Simulation summary

Cu2InAlS2Se2 (C2) / DFT-PBEsol / calculated energy band gap 0.50 eV
GeSiN2O (Cm, no. 8) / DD-r2SCANH / calculated energy band gap 6.76 eV
Ba2CuAgCd2S5 (Cm, no. 8), under biaxial strain of +1.5% in the (001) plane / evGW0@PBEsol / calculated energy band gap 1.70 eV
Mn2IrIn (F-43m, no. 216) / hybrid DFT (HSE06) (remark: not the ground state) / calculated energy band gap 0.00 eV
TaNbRu4Ni2 (I4/mmm) / DFT (r2SCAN) / calculated energy band gap 0.00 eV
Zr3MnO (Pm-3m, no. 221), -1% uniaxial deformation along [110] / PBEsol+U / calculated energy band gap 0.00 eV
K2PbSe2O8 (R-3m, no. 166), under biaxial strain of -0.8% in the (11-20) plane / DFT-PBEsol / calculated energy band gap 3.48 eV
HfPt3 (Pm-3m, no. 221), in the unit cell of TiPt3 / WC+SOC / calculated energy band gap 0.00 eV
YVO4 (P4/nbm, no. 125) / hybrid DFT (HSE06) / calculated energy band gap 3.74 eV [measured: YVO4 (I41/amd): band gap = 3.8 eV]
K2Na2SnO4 (C2/m, no. 12) / DD-r2SCANH / calculated energy band gap 4.22 eV
MgAs2 (I4122, no. 98) / B1WC / calculated energy band gap 1.53 eV
Ta2MoCu6Al3 (Cmmm) / hybrid DFT (HSE06) / calculated energy band gap 0.00 eV
CsH2I (Pmmn, no. 59), under biaxial strain of +2.4% in the (001) plane / mBEEF / calculated energy band gap 5.20 eV
In2PAs (P3m1) / DFT-PBEsol (remark: doubtful: the gap is so narrow that the bands may be crossed or inverted) / calculated energy band gap 0.04 eV
CsKZn2P2 (P-3m1, no. 164) / RS-DDH / calculated energy band gap 1.30 eV
Ba3B2Ti3O12 (P-62m) / DFT-PBEsol / calculated energy band gap 2.27 eV
Ca2HfVN4 (P2/m), on the lattice of Ca2HfTaN4 / DFT (r2SCAN) (remark: doubtful: the cells may be in different spin or electronic states, so their differences needn't come from the stated change) / calculated energy band gap 0.00 eV
stannite Cu2ZnGeSe4 (I-42m, no. 121) / hybrid DFT (HSE06) / calculated energy band gap 0.83 eV [measured: Cu2ZnGeSe4 (tetragonal): band gap = 1.63 eV]
BaBi2ZrO6 (R-3, no. 148) / SCAN+rVV10 / calculated energy band gap 2.80 eV
InLaTe2 (R3m, no. 160) / LAK / calculated energy band gap 0.88 eV
Cu3Sn (P63/mmc), -1% biaxial strain in the (0001) plane / hybrid DFT (HSE06) / calculated energy band gap 0.00 eV [measured: unstrained Cu3Sn (Cmcm): band gap = 0 eV (metallic, no gap)]
MgAg2SnS4 (I-42m, no. 121) / hybrid DFT (HSE06) / calculated energy band gap 1.64 eV
ε-In2S3, (11-20)-plane biaxial strain: -3%, cell clamped out of plane / hybrid DFT (HSE06) / calculated energy band gap 1.93 eV [measured: unstrained In2S3 (β, I41/amd): band gap = 2.1 eV (indirect)]
KH2N (Cm, no. 8) / DFT (LDA) / calculated energy band gap 1.79 eV